First-principles data

Compound & Symmetry & System & Functional & Remark & Result & lab value \\
\hline
Ag1 As1 Ca1 O4 & I$\bar{4}$, no. 82 & - & DFT (r2SCAN) & - & Debye temperature Θ$_{D}$ from the average sound velocity 158.8 K & - \\
Cl1 F2 Li1 & C2/m, no. 12 & - & PET-MAD-S 1.6+D3(BJ) (machine-learned potential) & - & bulk elastic modulus 38 GPa & - \\
S1 Se1 W1 & R3m, no. 160 & +1.5% biaxial strain in the (0001) plane & DFT (LDA) & - & theoretical min. direct gap 1.657 eV & S1 Se1 W1 (alloy, P63/mmc): optical gap 1.77 eV (1 layer, micro-photoluminescence peak) \\
Ba1 O6 Sr5 & P$\bar{6}$2m, no. 189 & - & r²SCAN+D3(BJ) & - & m$_{h}$* (harmonic average over directions) 0.869 m0; maximum phonon frequency at Γ (simulation cell) 480.3 1/cm; E$_{mix}$ (ref. BaO and SrO, both P63/mmc) 12.92 meV per atom & - \\
Nb1 Ta3 & Cmcm, no. 63 & - & hybrid DFT (HSE06) & - & density of states N(E) averaged over approximately E$_{F}$ ± 0.2 eV 1.168 states/eV per atom & - \\
As1 Ge4 P3 & I4mm, no. 107 & - & r²SCAN+SOC & - & volume 18.5 Å3/atom & - \\
As1 Cd1 Na1 & P$\bar{6}$m2, no. 187 & - & hybrid DFT (HSE06) & - & theoretical band gap 0.00 eV & - \\
Ge2 Pb1 Sn1 Te6 & P312, no. 149 & -1% biaxial strain in the (0001) plane & r²SCAN+rVV10 & - & density of states N(E) averaged over approximately E$_{F}$ ± 0.2 eV 0.288 states/eV per atom; strain energy E$_{s}$ 1.580 meV per atom; avg. in-plane stress (+ = tension) -0.768 GPa & - \\
Cs1 I4 In2 Tl1 & P2/m, no. 10 & -1% uniaxial strain along [010] & SevenNet-l3i5 (machine-learned potential) & - & volume 47.8 Å3/atom & - \\
Au5 Mn1 & P$\bar{6}$2m, no. 189 & - & DFT (r2SCAN) & - & volume 17.2 Å3/atom & - \\
Mg8 S1 Se1 Te6 & Pm, no. 6 & -2% uniaxial strain along [010] & DFT (r2SCAN) & without LO-TO splitting & highest optical phonon frequency at Γ 316 1/cm & - \\
Al1 In1 Sb2 & P$\bar{4}$m2, no. 115 & at 3 GPa & LAK & - & volume 32.0 Å3/atom & - \\
Ca1 Se1 Te3 Zn3 & R3m, no. 160 & +1.6% biaxial strain in the (0001) plane & PBEsol+D3(BJ) & - & theoretical min. direct gap 1.162 eV & - \\
YGaOSe2 & P4/nmm & - & MACE-MPA-0 (machine-learned potential) & - & softest optical mode frequency at q = 0 (negative if unstable) -89.07 1/cm & - \\
Hf1 Mo1 Zr1 & I4mm, no. 107 & - & DFT (r2SCAN) & - & in-plane ρλ product 6.548 10⁻¹⁶ Ω m²; c-axis resistivity–mean free path product 10.41 10⁻¹⁶ Ω m² & - \\
Cu1 Hf2 Ru1 & Fm$\bar{3}$m, no. 225 & - & optB88-vdW & - & softest optical mode frequency at q = 0 (negative if unstable) 109.8 1/cm & - \\
Na2Al2P2S & C2/m & - & DFT-PBEsol & - & VRH shear modulus G 21.96 GPa; polycrystalline Young's modulus (Hill) 55.27 GPa; isotropic Poisson ratio (VRH) 0.258; polycrystalline longitudinal elastic wave velocity v$_{l}$ 5.569 km s⁻¹; v$_{t}$ (polycrystal) 3.180 km s⁻¹ & - \\
Au1 O2 Sc1 & P6$_{3}$/mmc, no. 194 & +1% biaxial strain in the (0001) plane, other dimensions held & LAK & - & m$_{h}$* (harmonic average over directions) 0.669 m0 & - \\
Bi1 Mo1 Sb1 & I4/mmm, no. 139 & +1% biaxial strain in the (001) plane & DFT (LDA) & - & theoretical band gap 0.00 eV & - \\
NbW & Pm-3m & - & RPA@r²SCAN & - & energy difference ΔE with respect to the Cmmm phase 0.86 meV per atom & - \\
Ca1 Na1 S2 Tl1 & C2/m, no. 12 & - & hybrid DFT (HSE06) & - & theoretical band gap 2.65 eV & - \\
Pb2Hg2SeTe3 & R-3m & - & DFT (LDA) & - & volume 28.0 Å3/atom & - \\
Cd3 O4 Zn1 & R3m, no. 160 & - & MACE-MPA-0 (machine-learned potential) & - & volume 15.8 Å3/atom & - \\
Al1 Cu1 In4 S8 & P$\bar{4}$2m, no. 111 & on the lattice of CuIn4AlSe8 & HISS+SOC & - & theoretical min. direct gap 2.064 eV & - \\